Computed values

Q: What does rVV10 give for Sn2VMo2Se10 [P-3m1]?
A: The volume is 23.5 Å³ per atom.

Q: What does rVV10 give for CO2 [Pbcn]?
A: The volume is 13.9 Å³ per atom.
In experiments on CO2 (Pa-3), the volume is 14.82 Å³/atom (150 K, diffraction).

Task: estimate the HSE result for BaSe [P6₃/mmc, no. 194].
Answer: volume 36.0 Å³ per atom
When BaSe (Fm-3m) is measured, the volume is 35.94 Å³/atom (diffraction).

Task: estimate the PET-OMat-S (machine-learned potential) result for Sr₂LiAgIn₄Si₂ [Amm2, no. 38].
Answer: volume 24.6 Å³ per atom

Task: estimate the r²SCAN result for ordered Mg₀.₅Hg₀.₅Se₀.₅Te₀.₅ [P3m1, no. 156].
Answer: volume 31.2 Å³ per atom

Task: estimate the PET-MAD-S 1.6 (machine-learned potential) result for ordered Mg₀.₅Cd₀.₅TlF₃ [P4/mmm, no. 123].
Answer: volume 15.4 Å³ per atom

Task: estimate the SCAN result for BaPbTi2O6 [Amm2].
Answer: volume 12.6 Å³ per atom

Q: What does MACE-MPA-0 (machine-learned potential) give for ordered LiTaSe₀.₅Te₁.₅ [P3m1, no. 156]?
A: The volume is 21.5 Å³ per atom.